Simulation summary

Zr₂TiWS₈ in C2/m by DFT (PBEsol) => average volume per atom 20 Å³ per atom
RbCsH₂Cl₄ in I422 by LAK => average volume per atom 28 Å³ per atom
MoSi₅Sn₆ in P3m1 by HSE06 hybrid DFT => average volume per atom 28 Å³ per atom
SnCuZr₄C₂ in P6̄m2 by DFT (PBEsol) => average volume per atom 17 Å³ per atom
Sn₃InC₃N in Pm by r2SCAN meta-GGA => average volume per atom 16 Å³ per atom
SnVS₂Se₂ in P3̄m1 by rVV10 => average volume per atom 22 Å³ per atom
Re₃Si₄ in I4/mmm, at 4 GPa by PET-MAD-S 1.6 (machine-learned potential) => average volume per atom 13 Å³ per atom
Na2CaHfTe4 in P2/m, -2.4% biaxial strain in the (001) plane by HSE06 hybrid DFT => average volume per atom 30 Å³ per atom
copper aluminum ditelluride in I4̄2d by DFT (PBEsol) => average volume per atom 27 Å³ per atom
HgLiCsTe₂ in I4̄m2 by rSCAN => average volume per atom 34 Å³ per atom
CuAuLa₂ in Pm by PET-OMat-S (machine-learned potential) => average volume per atom 27 Å³ per atom
1T-VSe2 in P-3m1 by HSE06+D3(BJ) => average volume per atom 19 Å³ per atom
Hg₃MgS₂Te₂ in Amm2 by DFT (PBEsol) => average volume per atom 29 Å³ per atom
LuInSe2 in R3m by PET-MAD-S 1.6 (machine-learned potential) => average volume per atom 28 Å³ per atom
Cu₃SrO₄ in Cmmm, -1% uniaxial strain along [010] by MACE-MPA-0 (machine-learned potential) => average volume per atom 14 Å³ per atom
AlCu in P6/mmm, -1.2% uniaxial strain along [1-100] by DFT (PBEsol) => average volume per atom 15 Å³ per atom [experimental value: unstrained AlCu (C2/m): volume = 14.03 Å³/atom (diffraction)]
AlPGeS in P3m1 by r²SCAN+D3(BJ) => average volume per atom 22 Å³ per atom
CdRb₂F₂I₂ in I4/mmm, -0.5% biaxial strain in the (001) plane by DFT (PBEsol) => average volume per atom 28 Å³ per atom
Be₃MgH₄F₄ in C2 by r2SCAN meta-GGA => average volume per atom 12 Å³ per atom
AuLaO in P4/nmm by DFT-LDA => average volume per atom 19 Å³ per atom
Hf2ZrInC in P4/mmm by PET-OMat-S (machine-learned potential) => average volume per atom 19 Å³ per atom
RhLa₂ in R3̄m by DFT (PBEsol) => average volume per atom 29 Å³ per atom
ordered BCl₁.₅I₁.₅ in P6̄ by r²SCAN+D3(BJ) => average volume per atom 35 Å³ per atom
Ag₂MgSiSSe₃ in Cm by r2SCAN meta-GGA => average volume per atom 24 Å³ per atom
W₃NiB₄ in Cm by r²SCAN+rVV10 => average volume per atom 10 Å³ per atom
Ti₂HfTe₆ in P3̄1m by DFT-LDA => average volume per atom 26 Å³ per atom
Ta2NbTiS8 in Pmm2 by HSE06+D3(BJ) (remark: doubtful: the cell isn't fully relaxed) => average volume per atom 18 Å³ per atom
BaRhAu2 in R-3m by MACE-MPA-0 (machine-learned potential) => average volume per atom 26 Å³ per atom
W₂Nb₂CN₃ in P3m1 by r²SCAN+SOC => average volume per atom 11 Å³ per atom
Rh₂Ta in Cmmm, +0.8% biaxial strain in the (001) plane by HSEsol+SOC => average volume per atom 15 Å³ per atom
W₂TaB₆ in R3̄m by N12 => average volume per atom 9 Å³ per atom
Ga₂Ni₂ScLa in P3̄m1 by HISS+SOC => average volume per atom 18 Å³ per atom